| Formula | Symmetry | System | Functional | Remark | Result | measured |
|---|---|---|---|---|---|---|
| BeZnTe2 | I-42d, #122 | temperature: 900, bands: hse06, carriers: electrons, doping: 19 | strained cells' levels (r2SCAN, without spin-orbit coupling) | - | electrons' deformation potential 2.9 eV | - |
| TaNa2RbO4 | I-42m, #121 | - | r²SCAN | - | density 4.66 g/cm³; energy above competing phases 35 meV/atom; cohesive energy 5.23 eV/atom | - |
| BaGe7P12 | R-3 | - | r2SCAN+rVV10, quasi-harmonic to first order | - | mean linear thermal expansion from 300 to 1000 K by r2SCAN 9.0 10⁻⁶/K; thermal pressure coefficient at 300 K by r2SCAN 1.28 MPa/K; mean Grüneisen parameter at 300 K by r2SCAN 0.76; mean linear thermal expansion at 300 K by r2SCAN 8.3 10⁻⁶/K; thermal expansion along a at 300 K by r2SCAN 8.6 10⁻⁶/K; thermal expansion along b at 300 K by r2SCAN 8.6 10⁻⁶/K | - |
| WMnNdKO6 | P21, #4 | - | r2SCAN+U | - | volume 13 Å³ per atom | - |
| TiV2O4 | Fd-3m | - | HSE06, on the structure from r2SCAN+U | - | electronic permittivity 5.96 | - |
| (310) ZrSc4N5 surface | I4/m, #87 | - | r²SCAN | - | work function 2.4 eV | - |
| InLiGe2O6 | C2/c, #15 | - | Kwant, on bands from HSE06 with spin-orbit coupling | or less, for an indirect gap, without phonons | peak forward tunnelling current -6 log₁₀ of A/cm²; tunnelling current at a reverse bias of 0.3 V -6 log₁₀ of A/cm² | - |
| IrRa2O5 | Pnma, #62 | - | Boltzmann equation in r2SCAN | - | share of the lattice thermal conductivity that is tunnelling between modes at 300 K by the Boltzmann equation in r2SCAN 13.60 %; mean width of the phonons, as a share of their frequency, in r2SCAN at 300 K 2.6 % | - |
| Sc3VO6 | R-3 | - | r2SCAN+U | - | volume 12 Å³ per atom | - |
| IrFe | R-3m, #166 | - | r²SCAN | - | largest atomic moment 3.07 μB; magnetisation 0.00 T; size of the spin polarisation at Fermi level 0.00 %; lead of parallel spins over the best other order -116 meV per magnetic atom | - |
| Al2FeO4 | Fd-3m, #227 | temperature: 300 | Boltzmann equation in PET-OMat, on a structure that the potential relaxed and DFT didn't | - | mean lattice thermal conductivity at 300 K by the Boltzmann equation in a learned potential 14.62 W/(m K); lattice thermal conductivity in its best direction at 300 K by the Boltzmann equation in a learned potential 14.62 W/(m K); lattice thermal conductivity in its worst direction at 300 K by the Boltzmann equation in a learned potential 14.62 W/(m K); ratio of the best direction's lattice thermal conductivity to the worst's at 300 K by the Boltzmann equation in a learned potential 1.00; mean lattice thermal conductivity with one isotope of each element at 300 K by the Boltzmann equation in a learned potential 14.73 W/(m K); mean width of the phonons, as a share of their frequency, at 300 K by the Boltzmann equation in a learned potential 1.50 % | - |
| Zn2GeS4 | I-42m, #121 | - | HSE | - | lattice thermal conductivity along a at 300 K by the Boltzmann equation in HSE06 10.48 W/(m K); lattice thermal conductivity along b at 300 K by the Boltzmann equation in HSE06 10.48 W/(m K); lattice thermal conductivity along c at 300 K by the Boltzmann equation in HSE06 17.04 W/(m K); free path beyond which half of the heat is carried at 300 K by the Boltzmann equation in HSE06 169.9 nm; mean lattice thermal conductivity with one isotope of each element at 300 K by the Boltzmann equation in HSE06 13.23 W/(m K); share of the heat-carrying phonons' scattering that is by four-phonon collisions at 300 K by the Boltzmann equation in HSE06 10.5 % | - |
| (041) V2CeO5 surface | Cmcm, #63 | - | r²SCAN | - | surface energy 0.9 J/m² | - |
| Ta4Sr5O15 | P-3m1, #164 | - | DD-RSH-CAM with spin-orbit coupling | - | calculated band gap 5.5 eV | band gap = 4.51 eV (powder, optical absorption) |
| Al5Sb3Te3 | Cm, #8 | temperature: 300 | Boltzmann equation in r2SCAN | - | mean lattice thermal conductivity at 300 K by the Boltzmann equation in r2SCAN 7.72 W/(m K); lattice thermal conductivity in r2SCAN at 300 K in the worst direction 4.39 W/(m K); ratio of the best direction's lattice thermal conductivity to the worst's at 300 K by the Boltzmann equation in r2SCAN 2.73; mean width of the phonons, as a share of their frequency, at 300 K by the Boltzmann equation in r2SCAN 0.50 %; share of the lattice thermal conductivity that is tunnelling between modes at 300 K by the Boltzmann equation in r2SCAN 0.65 % | - |
| ZrY4N5 | I4/mmm, #139 | - | r²SCAN | - | formation energy -2.0 eV per atom | - |
| CoZrP | Pnma, #62 | - | r2SCAN+rVV10 | - | formation energy -1.2 eV per atom | - |
| Ga2SrS4 | Cccm, #66 | - | AMSET without the carriers' screening of phonons (r2SCAN's bands fitted to HSE06's, with spin-orbit coupling) | - | mobility of electrons at 600 K by AMSET 13 cm²/(V s); peak power factor with electrons at 600 K by AMSET 4.6 μW/(cm K²); Seebeck coefficient with 10¹⁹ electrons per cm³ at 600 K by AMSET -327 μV/K; peak figure of merit with electrons at 600 K for an assumed lattice 0.22; mobility of electrons at 600 K by AMSET along the second-best axis 12 cm²/(V s); rate at which polar phonons scatter electrons in the pure crystal at 600 K 271.9 per ps | - |
| Pd3Ca2Sb4 | I4/mmm, #139 | - | r²SCAN | - | volume 24 Å³ per atom | - |
| TiPtZn2 | Fm-3m | wavelength: 300, thickness: 10 | PBEsol, for the best-conducting or the mean polarisation | above a zero of ε1 at 0.61 eV that is too damped to count | energy of the lowest plasmon for the best-conducting or the mean polarisation 14.99 eV | - |
| Rh2TeO6 | P42/mnm, #136 | - | r²SCAN | - | volume 11 Å³ per atom | - |
| Ag2In2Te3S | C2 | - | strained cells' levels (r2SCAN, without spin-orbit coupling) | - | electrons' deformation potential 5.0 eV | - |
| ScY2Te4 | C2/m, #12 | - | r2SCAN, for the best-conducting or the mean polarisation | - | photon energy at which transitions between bands give an ε2 of 1 for the best-conducting or the mean polarisation 0.34 eV | - |
| FeTi2Si2 | C2/m, #12 | - | r²SCAN | - | bulk modulus 149 GPa | - |